r2SCAN+rVV10 predicts that Sr$_2$ScSbO$_6$ (P2$_1$/c) has a theoretical smallest direct gap of 4.614 eV.

HISS gives a (010) slab of Ga$_2$AlNAs$_2$ (Cm) (5.6 Å thick film) a theoretical smallest direct gap of 1.751 eV.

HSE06@PBE predicts that the (100) surface of Ga4AlAs5 (Imm2) (6.0 Å film) has a theoretical smallest direct gap of 1.144 eV. In the lab, Al0.2Ga0.8As (alloy, F-43m) shows a band gap of 1.76 eV (film, low temperature, -400 mV bias, photocurrent onset).

r2SCAN gives a (101) slab of In$_2$AlTe$_4$ (I$\bar{4}$2m) (11.3 Å thick film) a theoretical smallest direct gap of 0.262 eV.

HISS gives a (110) slab of KAs$_2$ (C2/m) (13.7 Å thick film) a theoretical smallest direct gap of 1.267 eV.

HSE12s gives a (010) slab of Rb$_2$PdO$_2$ (Immm) (6.1 Å thick film) a theoretical smallest direct gap of 1.456 eV.

PBEsol gives CaP$_4$ (P2$_1$/c) a theoretical smallest direct gap of 0.816 eV.

HISS+SOC gives a (11$\bar{2}$0) slab of RbZnP (P$\bar{6}$m2) (6.1 Å thick film) a theoretical smallest direct gap of 1.968 eV.

r2SCAN predicts that the (100) surface of scheelite-type CsTcO4 (I41/a) (9.0 Å film) has a theoretical smallest direct gap of 3.367 eV.

HSE06 predicts that a nanosheet of AuTlBr$_4$ (C2/m) (3 monolayers) has a theoretical smallest direct gap of 1.788 eV.

HSE06 gives a (11$\bar{2}$0) slab of KZnP (P6$_3$/mmc) (4.0 Å thick film) a theoretical smallest direct gap of 1.902 eV.

vdW-DF2 gives the (110) surface of Ag2PdSnF8 (P-1) (7.5 Å film) a theoretical smallest direct gap of 1.139 eV.

HSE06 predicts that the (11-20) surface of KHS (R3m) (12.3 Å film) has a theoretical smallest direct gap of 4.072 eV.

PBEsol predicts that Ba2HfOS3 (Immm) has a theoretical smallest direct gap of 1.551 eV.

HISS+SOC predicts that KTlSe$_3$ (Cmc2$_1$) has a theoretical smallest direct gap of 1.419 eV.

r2SCAN+SOC predicts that a (100) slab of InAl$_2$NP$_2$ (I$\bar{4}$m2) (5.6 Å thick film) has a theoretical smallest direct gap of 0.494 eV.

PBEsol predicts that a (11$\bar{2}$0) slab of ordered In$_{0.4}$Al$_{0.6}$P (R3m) (6.0 Å thick film) has a theoretical smallest direct gap of 0.571 eV.

PBEsol predicts that a (010) slab of ordered Sc$_{0.25}$In$_{0.5}$Ga$_{0.25}$N (C2/m) (6.4 Å thick film) has a theoretical smallest direct gap of 0.270 eV.

HSEsol gives BaScCuSe$_3$ (P2$_1$/m) a theoretical smallest direct gap of 1.270 eV.

HSE06 predicts that a (100) slab of Fr$_2$NbSeBr$_5$ (I4mm) (7.6 Å thick film) has a theoretical smallest direct gap of 2.623 eV.

HSE06 predicts that a slab model of the (10$\bar{1}$1) surface of SiO$_2$ (thickness ~14 Å, Se replacing the outermost O atoms) has a theoretical smallest direct gap of 2.523 eV.

HSE06 predicts that a (100) slab of BeGeN$_2$ (Pna2$_1$) (7.7 Å thick film) has a theoretical smallest direct gap of 2.696 eV. Experimentally, bulk BeGeN2 (Pmc21) has a band gap of 4.9 eV (powder, diffuse reflectance).

PBEsol gives a (11$\bar{2}$0) slab of SrPdTe (P$\bar{6}$m2) (6.9 Å thick film) a theoretical smallest direct gap of 0.501 eV.

HSE06 gives a (100) slab of Ag$_2$S$_3$ (Fdd2) (12.0 Å thick film) a theoretical smallest direct gap of 1.956 eV.

HISS predicts that a slab model of the (100) surface of SrSiAs$_2$O$_8$ (slab thickness of about 12 Å, surface indexed in the ordered cell) has a theoretical smallest direct gap of 0.215 eV.

TM predicts that a (010) slab of ordered Sn$_{0.4}$Ge$_{0.6}$S$_{0.4}$Se$_{0.6}$ (Cm) (7.9 Å thick film) has a theoretical smallest direct gap of 0.900 eV.

GW (G0W0 from r2SCAN) predicts that the (010) surface of LiSrAs (Pnma) (9.0 Å film) has a theoretical smallest direct gap of 2.040 eV.

OFR2 predicts that ZrNbNO$_3$ (P2$_1$) has a theoretical smallest direct gap of 2.701 eV.

r2SCAN+rVV10 predicts that a (010) slab of Cd$_3$O$_2$S (Cc) (17.0 Å thick film) has a theoretical smallest direct gap of 0.772 eV.

HISS predicts that BaCaCdAs$_2$ (Cmc2$_1$) has a theoretical smallest direct gap of 1.613 eV.

HISS gives a sheet of SbAsO3 (P21/c) (2 layers) a theoretical smallest direct gap of 5.532 eV.

revTPSS predicts that Bi2S2Se (Immm) has a theoretical smallest direct gap of 1.075 eV.